Calculated properties

Crystal; Space group; System; Functional; Result; experiment
Zn3BeO4; I-42m; -; DFT-r2SCAN; "ρ 5.40 g/cc; E_hull (compound itself excluded from the hull) 39 meV/atom; cohesive energy (E_coh) 4.35 eV per atom"; -
powellite (CaMoO4); -; (001) facet; r2SCAN+rVV10; surface energy γ 0.7 J m⁻²; -
Tm10In3Sb3; P-62m; -; r2SCAN+rVV10; "elastic shear modulus 49 GPa; modulus of elasticity in tension 121 GPa"; -
CaCdO2; Pmma; -; DFT-HSE06; magnetic moment per atom 0.0 μB per atom; -
Ti2VC3; P-3m1; spin-orbit: if heavy; anisotropic Eliashberg theory in r2SCAN; T_c (anisotropic Eliashberg, r2SCAN, any SOC correction included) 4.0 K; -
Sr3CaO4; Pm-3m; -; DFT-r2SCAN; enthalpy of formation -3.0 eV per atom; -
GeSiTe3; P-31m; -; r2SCAN+D4; magnetic moment per atom 0.0 μB per atom; -
VPd3; Pm-3m; -; DFT-r2SCAN; bulk modulus B_0 183 GPa; VPd3 (I4/mmm): bulk modulus = 180.3 GPa (ultrasonic sound velocities at 10 MHz)
GaSn2Bi; R3m; -; G0W0@r2SCAN; "excited-electron lifetime at 2 eV from one-shot GW 19.2 fs; G0W0 electron inelastic scattering length at 2 eV 12.9 nm; G0W0 electron inelastic scattering length at 5 eV 2.5 nm; τ_h at 2 eV (G₀W₀) 12.0 fs; hole λ_inel (2 eV, G₀W₀) 6.6 nm"; -
YCu2Ge2(112) surface; I4/mmm; -; r2SCAN+rVV10; work function 4.4 eV; -
KAu3Cd2; Cmcm; -; DFT-r2SCAN; "ρ 9.45 g/cc; E_hull (compound itself excluded from the hull) -6 meV/atom; cohesive energy (E_coh) 2.50 eV per atom; DOS at the Fermi level 0.22 per eV per atom"; -
orthorhombic LaInO3; Pnma; -; Boltzmann equation in r2SCAN; "relative coherence contribution to the lattice thermal conductivity at 300 K (BTE, r2SCAN) 12.31 %; anisotropy factor κ_lat(max)/κ_lat(min) at T = 300 K from the BTE with the r2SCAN meta-GGA 1.02; κ_lat along the lowest-conductivity axis (T = 300 K, BTE, r²SCAN) 3.87 W/(m·K); mean phonon Γ/ω at 300 K (r2SCAN BTE) 3.35 %; mean κ_lat at T = 300 K obtained by solving the phonon Boltzmann equation with r2SCAN force constants 3.91 W/(m·K)"; -
Lu2(CN2)3; R-3c; -; DFT-r2SCAN; bulk modulus B_0 85 GPa; -
SrNb4O6; P4/mmm; -; DFT-r2SCAN; "degree of current spin polarization (negative when minority-spin dominated) 0.00 %; smallest unscreened plasma frequency for any polarisation direction 0.56 eV; ω_p (maximum over directions) 3.71 eV; product of bulk resistivity and electron mean free path 26.6 10⁻¹⁶ Ω m²; resistivity–mean free path product along the most favorable axis 18.0 10⁻¹⁶ Ω m²; resistivity scaling figure of merit ρ_0 × λ (worst axis) 562.7 10⁻¹⁶ Ω m²"; -
Mn2Ga3; P4/m; -; DFT-r2SCAN; "highest magnetic moment on any atom 3.43 Bohr magnetons; μ_0M 0.00 T; abs(P(E_F)) 0.00 %; energy gain of the FM state over the most stable alternative spin configuration -84 meV per magnetic atom"; -
SnV4O12(100) surface; C2; -; r2SCAN+rVV10; ionisation energy 8.8 eV; -